Calculated properties

PBE+D3(BJ) gives a sheet of AuAlSe2 in Pmn21 (1 layer) (remark: doubtful) an electron affinity of 4.5 eV.
PBE+D3(BJ) gives a sheet of Pt3SSe5 in P31m (2 layers) a cleavage energy of 0.7 J/m^2.
DFT-PBE gives SnPb2SiGe4 in Amm2 an average distance from Pb to its 4 nearest neighbors of 2.753 Å.
PET-OMat-S (machine-learned potential) predicts that Co2AlGa in P4/mmm has an enthalpy of mixing ΔH_mix from the Pm-3m end members CoGa and CoAl of -0.585 meV per atom.
PET-OMAD-S (machine-learned potential) gives MgPb4SnSe5S in Pm a bulk elastic modulus of 49 GPa.
DFT-PBEsol predicts that a (0001)-oriented surface of Sc2O3 in R-3c (7.1 Å film) has an ionization potential of 8.4 eV.
DFT-PBE gives the V_{Cu}^{0} defect in BiCuSeO in P4/nmm (32-atom cell, from the pure elements) an E_f of 0.1 eV.
DFT-PBEsol predicts that N substituting for O (site 2 of 3) in TiGe3O8 in C2/m (6.25% N) has an a of 8.976 Å, a lattice parameter b of 5.852 Å, a cell length c of 4.486 Å, an average distance from the dopant site to its 3 nearest neighbors of 1.939 Å and a volume change per atom of 0.791 %.
SCAN predicts that the Sc_{Al}^{0} defect in Sc2InAlN4 in P3m1 (32-atom cell, from the pure elements) (remark: doubtful: it includes the strain energy of another functional's geometry) has an E_f of -1.4 eV.
DFT-PBE predicts that a sheet of Ge4Se3S has a mean nearest-neighbour (NN) spacing of 2.492 Å, a separation of the outermost nuclei along the surface normal of 2.594 Å, an a of 7.850 Å, a lattice parameter b of 8.534 Å, an average distance from Se to its 3 nearest neighbors of 2.622 Å and an average distance from S to its 3 nearest neighbors of 2.473 Å.
DFT-PBEsol gives a (010)-oriented surface of PdCuSn2 in Pnnm (10.6 Å film) a computed Eg of 0.0 eV.
SevenNet-0 (machine-learned potential) gives HgTiN2 in P3m1 a formation energy per atom of -0.3 eV atom⁻¹.
DFT-PBE gives Ta2WMoN4 in P-6m2 an a of 2.887 Å and a cell length c of 11.69 Å.
DFT-PBE gives the Sb_{Mo} defect in WMoS4 in P-6m2 (under +2.25% of biaxial strain in the (0001) plane, 25% Sb) (remark: doubtful) a total spin moment ms of the cell of 0.000 Bohr magnetons and a largest on-site spin moment of 0.000 Bohr magnetons.
DFT-PBE predicts that AlInO3 in R3c has a cell volume per atom of 11 Å³/atom.
PET-OMat-S (machine-learned potential) gives a (110)-oriented surface of chalcopyrite CuGaSe2 (7.9 Å film) a surface formation energy of 0.3 J/m^2.
DFT-PBE predicts that a (100)-oriented surface of TaNiAl2 in I-4m2 (7.6 Å film) has a workfunction of 4.1 eV.
DFT-r2SCAN predicts that BN in P-6m2 has a computed Eg of 4.9 eV. In the lab, BN (P-6m2) shows an optical gap of 6.04 eV (deep-UV cryogenic micro-photoluminescence of the exciton).
DFT-r2SCAN gives CaMgSe2 in P4/mmm a cell volume per atom of 24 Å³/atom.
DFT-PBEsol predicts that the Ga_{Al} defect in RuCuAl in F-43m (1 in 8) has an energy of substitution of 0.3 eV.
DFT-r2SCAN gives the V_{O}^{0} defect (site 3 of 4) in monoclinic LaTaO4 in P21/c (24-atom cell, from the pure elements) an E_f of 6.8 eV.
HSE06@PBE gives Y2OTe2 in P-6m2 a computed Eg of 1.2 eV.
DFT-PBEsol gives Mg3ZnSi2O8 in P-3m1 a static k value of 9.
DFT-PBE gives the (100) surface of PbSrNb2O6 in I-42m (11.5 Å film) a near-Fermi-level density of states (DOS, window half-width ≈ 0.2 eV) of 0.360 states/eV per atom.